Computed values

YB2 (Cmcm, No. 63) was studied in hybrid DFT (HSE06), where its theoretical VBM–CBM gap equals 0.00 eV. As measured, YB2 (phase not stated) has a band gap of 0 eV (metallic, no gap).

Ag2CdGeS4 (I-42m, No. 121) (+1% uniaxial strain parallel to [100]) was studied in B3LYP, where its theoretical VBM–CBM gap equals 1.91 eV. Experiment gives unstrained Ag2CdGeS4 (orthorhombic) a band gap of 2.32 eV.

Mg4IrCu (I422, No. 97) was studied in r²SCAN+SOC, where its theoretical VBM–CBM gap equals 0.00 eV.

Within HSE12+SOC, Mg2SbN (R-3m, No. 166) (at the lattice parameters of Mg2BiN) is found to have a theoretical VBM–CBM gap of 0.00 eV.

Within HISS, BaRu2BGe2 (P4/mmm, No. 123) is found to have a theoretical VBM–CBM gap of 0.00 eV.

Within DFT (PBEsol), InHCl (Immm, No. 71) is found to have a theoretical VBM–CBM gap of 2.38 eV.

CsRb3AuICl2 (Pm, No. 6) was studied in hybrid DFT (HSE06), where its theoretical VBM–CBM gap equals 3.73 eV.

zinc-blende GaSb (F-43m, No. 216) (+3.6% shear, axes [001] and [110]) was studied in hybrid DFT (HSE06), where its theoretical VBM–CBM gap equals 0.65 eV. Measurements on unstrained GaSb (zinc blende, F-43m) find a band gap of 0.81 eV (0 K, temperature-dependent photoluminescence).

Within PBE0, Al4PAs2Sb (R3m, No. 160) (+3% uniaxial strain parallel to [0001]) is found to have a theoretical VBM–CBM gap of 1.60 eV.

HfIn2Al (I-4m2, No. 119) was studied in hybrid DFT (HSE06), where its theoretical VBM–CBM gap equals 0.00 eV.

K2HgTe (Fm-3m) was studied in DFT (PBEsol), where its theoretical VBM–CBM gap equals 1.74 eV.

Within DFT (PBEsol), MgCu2HfTe4 (I-42m, No. 121) ((001)-plane biaxial strain: -3%, cell clamped out of plane) is found to have a theoretical VBM–CBM gap of 0.72 eV.